Compound  Symmetry  Case  Functional  Remark  Result  measured
Hf3NbO  Pm-3m, No. 221  (110) slab, terminated by a half-occupied layer of Hf, with HfNbO beneath  r²SCAN  -  WF 3.22 eV  -
Zn4P6ON12  I-43m, No. 217  (100) slab, terminated by a half-occupied layer of P, with 2 Zn beneath, from the bulk band edges  r²SCAN  -  electron affinity (EA) 3.23 eV  -
Sr2Rh4GaSb3  P-4m2, No. 115  (101) slab, terminated by 2 Sr, with RhSb beneath and, on the other side, RhGa-terminated, with RhSb beneath  r²SCAN  -  average surface energy 1.01 J/m2; mean surface stress (fxx + fyy)/2 (tension positive) 0.9 N/m  -
polar orthorhombic hafnium oxide  -  interstitial titanium diffusion, 4+ charge state  HSE06  this method missed its lab check  migration energy along the [0 0 1] direction 2.74 eV  -
Ba2NbF8  Cm  (130) surface, ending in F over F, from the bulk band edges  HSE06  -  valence band maximum below the vacuum level 5.45 eV  -
BiScSe3  P21/m, No. 11  (10-2) slab, Se-terminated, with BiSe, Sc and Se beneath, from the bulk band edges  r²SCAN+rVV10  -  electron affinity (EA) 4.55 eV  -
LaGdO3  P-3m1, No. 164  randomly substituted solid solution  r²SCAN  -  heat of formation -3.67 eV/atom  -
Ag2Al2Te3S  C2  Ag vacancy, in the growth that favours it most  r²SCAN+rVV10 with HSE06 band edges  -  formation energy at the VBM for charge state 0 0.95 eV; formation energy at the VBM for charge state -1 1.02 eV  -
NiPS3 (nickel phosphorus trisulfide)  R-3, No. 148  Vac_P^0, P-rich  r²SCAN+rVV10  -  formation energy before relaxation 5.74 eV; total magnetic moment change ΔM 1 μ_B  -
InSbO4  P21/c  In on Sb's site, in the growth that favours it most  r²SCAN with HSE06 band edges  further charges may be stable  formation energy ΔEf with the Fermi level at the center of the bandgap 3.61 eV  -
Y2WO6  P212121  C on O's site, site 4a at 0.18 0.64 0.82  r²SCAN with HSE06 band edges  further charges may be stable  ZPL energy for hole capture by the 0 charge state 2.77 eV; reorganization energy for hole capture by the q = 0 defect 1.09 eV; mean energy of the phonons coupled to hole capture by a centre of charge 0 70 meV; lower bound on the Huang–Rhys factor S for hole capture in charge state 0 15.7; classical hole capture barrier (q = 0) 0.64 eV; PL peak position for radiative hole capture by the 0 charge state 1.67 eV  -
CuAs2  P21/c, No. 14  (001) slab, CuAs-terminated, with As beneath  r²SCAN  -  surface formation energy 0.61 J/m2  -
NbW5  Cmmm, No. 65  (001) slab, NbW2-terminated, with 3 W beneath  r²SCAN  -  WF 4.66 eV  -
CuPt-ordered InGaAs2  R3m, No. 160  (01-18) slab, InGaAs-terminated, with As beneath, from the bulk band edges  HSE06  -  electron affinity (EA) 4.52 eV  -
MgSn2O5  Cmcm  Sb on Sn's site  HSE06  further charges may be stable  (+1/0) thermodynamic transition level above the valence band edge 3.55 eV; donor ionization energy (+1/0) 0.05 eV  -
rutile MgF2  P42/mnm  F vacancy, in the growth that favours it most  r²SCAN with HSE06 band edges  -  formation energy ΔEf with the Fermi level at the center of the bandgap -0.68 eV  -
CdZnTe2  R3m  Te vacancy, site 3a at 0 0 0.62, in the growth that favours it most  r²SCAN+rVV10 with HSE06 band edges  -  formation energy ΔEf with the Fermi level at the center of the bandgap 1.14 eV  -
GaP0.375As0.625  P63mc  random alloy  r²SCAN  -  E_mix 5.6 meV atom⁻¹; interaction parameter of mixing Ω_mix 0.048 eV per shared site; volumetric mass density 4.89 g/cm^3; relative excess volume V^E/V_Vegard -0.1 %  -
MgCdSe2  P-4m2, No. 115  Li_Cd, in the growth that favours it most  r²SCAN+rVV10 with HSE06 band edges  further charges may be stable  formation energy ΔEf with the Fermi level at the center of the bandgap 0.40 eV  -
Rb2Se2  P-62m  I on Se's site  HSE06  further charges may be stable  (+1/0) thermodynamic transition level above the valence band edge 0.65 eV; donor ionization energy (+1/0) 1.22 eV; acceptor ionization energy (0/−1) 0.77 eV; (0/−1) thermodynamic transition level below the conduction band edge 1.11 eV  -
HfZrO4 (HZO)  Pc, No. 7  W_Hf–Sc_Hf, an ordered alloy  HSE06  -  (−1/−2) thermodynamic transition level above the valence band edge 4.82 eV; (−1/−2) thermodynamic transition level below the conduction band edge 0.76 eV  -
SnNb2O6  C2/c  (001) surface, ending in O over O and O, from the bulk band edges  r²SCAN  -  electron affinity (EA) 4.61 eV  -
Mo(Se1−xTex)2 (x = 0.25)  P63/mmc, No. 194  randomly substituted solid solution  HSE06  -  theoretical electronic band gap Eg with SOC included 1.34 eV; theoretical smallest direct gap 1.69 eV; theoretical band-gap bowing -0.04 eV  MoSe1.5Te0.5 (alloy, P63/mmc): optical gap 1.42 eV (1 layer, photoluminescence peak)
orthorhombic calcium metagermanate perovskite  -  Ca_Ge, in the growth that favours it most  r²SCAN with HSE06 band edges  further charges may be stable  formation energy at the VBM for charge state -1 6.25 eV; formation energy at the VBM for charge state -2 7.76 eV  -